r2SCAN gives Al3Ni2Ru (space group P-3m1) a volume of 12 A^3/atom.
r2SCAN predicts that HgMn4SeTe4 (space group I-4) (remark: not the ground state) has a volume of 31 A^3/atom.
In the lab, unstrained SiO2 (C2221) shows a volume of 15.08 Å³/atom (diffraction). HSE06 predicts that orthorhombic tridymite (silicon(IV) oxide) (space group C2221) ((100) biaxial strain, ε = +1%) has a volume of 16 A^3/atom.
LDA predicts that AlZnCa2 (space group Cmcm) has a volume of 23 A^3/atom.